First-principles data

C12H12S4 in P21/c, 8 GPa / optB88-vdW / effective mass of electrons 4.00 m₀
BeZnSiGeAs4 in C2, C2 order / AK13 (remark: doubtful) / effective mass of electrons 0.25 m₀
Li2SrPH in Cmcm / DFT-r2SCAN / effective mass of electrons 0.84 m₀
As2S2Se in R-3m, +0.75% biaxial strain in the (0001) plane / r2SCAN+D3(BJ) / effective mass of electrons 0.19 m₀
YZn2SbO6 in R3 / DFT-HSE06 / effective mass of electrons 0.33 m₀
Ba3Lu2S6 in I4/mmm / LAK / effective mass of electrons 0.94 m₀
Pb4CdSeTe4 in I4/mmm / DFT-r2SCAN / effective mass of electrons 0.21 m₀
SrZn2O3 in Immm / DFT-r2SCAN / effective mass of electrons 0.30 m₀
CuTeAsSe in R3m / DFT-PBEsol (remark: doubtful: the gap is so narrow that the bands may be inverted) / effective mass of electrons 0.32 m₀
δ-oxovanadium(V) phosphate, under uniaxial strain of +1% in the [001] direction / DFT-HSE06 / effective mass of electrons 2.83 m₀
BaSr2CaS4 in Cmmm, -1% (001) biaxial strain / DFT-HSE06 (remark: doubtful) / effective mass of electrons 0.42 m₀
Y2Si2S7 in C2/m / DFT (LDA) / effective mass of electrons 0.40 m₀
CoMn2TiO6 in R3 / DFT-HSE06 (remark: doubtful) / effective mass of electrons 2.87 m₀
CO2 in Pa-3, at 4 GPa / r2SCAN+D4 / effective mass of electrons 0.80 m₀
Cu2N2C2SO in Pm / HSE06+D3(BJ) / effective mass of electrons 0.96 m₀
RbAlP in C2/m, under uniaxial strain of -0.8% in the [010] direction / TASK / effective mass of electrons 0.63 m₀
In3AlP3As in Cm / DFT-r2SCAN / effective mass of electrons 0.10 m₀
C3H9Br2IS in C2/c / AM05 (remark: doubtful) / effective mass of electrons 3.64 m₀
YAlN2 in C2/m / DFT-PBEsol / effective mass of electrons 0.32 m₀
TlNa4Cl5 in Immm / TASK / effective mass of electrons 1.03 m₀
Sn3SiS4Se4 in P2/m, (100) in-plane biaxial strain of +1.5%, no out-of-plane cell relaxation / rev-vdW-DF2 / effective mass of electrons 0.35 m₀
Na3CrO8 in I-42m / DFT-PBEsol / effective mass of electrons 2.91 m₀
Se2F in C2/m / r2SCAN+D3(BJ) (remark: doubtful) / effective mass of electrons 1.22 m₀
Bi2S3 in P31c, -1.6% biaxial strain in the (0001) plane / DFT-PBEsol / effective mass of electrons 0.20 m₀ [observed: Bi2S3 (Pnma): electron mass 0.76 m_e (polycrystal, 3.4e+19 carriers per cm³, 295 K)]